DFT-r2SCAN predicts that As1 Li1 Sr1 (P-62m, No. 189) has a magnetic moment of 0.00 μB/atom. r2SCAN+rVV10 gives BaFe2S3 (Amm2) a density of 4.36 g/cm³ and a cohesive energy of 4.79 eV/atom. DFT-PBE gives TbGa2 (P6/mmm) a volume of 21.2 Å³/atom. Measurements on it find a volume of 20.25 Å³/atom (diffraction). DFT-r2SCAN predicts that Li1 O2 Yb1 (C2/m, No. 12) has a density of 7.37 g/cm³, an energy above competing phases of 31 meV/atom and a cohesive energy of 5.22 eV/atom.